DFT-r2SCAN predicts that monoclinic ordered In0.5Ga0.25Al0.25P (space group Cm) (under biaxial strain of -2.4% in the (100) plane) has a calculated band gap of 1.43 eV. Measurements on unstrained In0.5Ga0.25Al0.25P (alloy, F-43m) find a band gap of 2.25 eV (disordered alloy, at direct-indirect crossover composition). HSEsol gives rhombohedral Au4CuY (space group R3m) a density of states within about 0.2 eV of the Fermi level of 0.470 states/eV per atom. DFT-PBEsol gives rhombohedral CrBaF6 (space group R-3m) (at 4 GPa) a density of states within about 0.2 eV of the Fermi level of 0.890 states/eV per atom, a spin polarisation near the Fermi level of 100 % and a largest spin moment on one atom of 1.685 μB. PET-MAD-S 1.6+D3(BJ) (machine-learned potential) gives tetragonal ZnCs2H4 (space group I4/mmm) a formation energy of -0.20 eV/atom. DFT-PBEsol predicts that Y4ZrTa3As4 (space group C2/m) has a volume of 20.2 Å³/atom. DFT-r2SCAN gives monoclinic CaSiGeO5 (space group C2/c) a density of 4.237 g/cm³, a mean distance to the nearest neighbour of 1.753 Å, a lattice constant a of 6.482 Å, a lattice constant b of 8.606 Å, a lattice constant c of 6.768 Å and a β of the conventional cell of 113.5 °. DFT-r2SCAN gives cubic PdIrHf2 (space group Fm-3m) (in the unit cell of Hf2MnPd) (remark: without LO-TO splitting) a highest zone-center phonon of 156 cm-1. DFT-r2SCAN gives trigonal RbCsTeF6 (space group P3) a lowest optical phonon at the zone centre (negative if imaginary) of 42.98 cm⁻¹. vdW-DF3-opt2 predicts that cubic WVNbTi (space group F-43m) (under biaxial strain of +0.75% in the (001) plane) (remark: without LO-TO splitting) has a highest zone-center phonon of 236 cm-1. optB86b-vdW predicts that Cd2Mg5O7 (space group R3m) (remark: doubtful: it includes the strain energy of another functional's geometry) has a formation energy of -2.31 eV/atom. DFT-PBEsol gives Al7InO12 (space group Pm) (remark: without LO-TO splitting) a highest zone-center phonon of 890 cm-1. MACE-MPA-0 (machine-learned potential) gives RbLiBr2 (space group Immm) (at 3 GPa) a volume of 28.6 Å³/atom. As measured, RbLiBr2 (Cmcm) at ambient pressure has a volume of 31.56 Å³/atom (diffraction).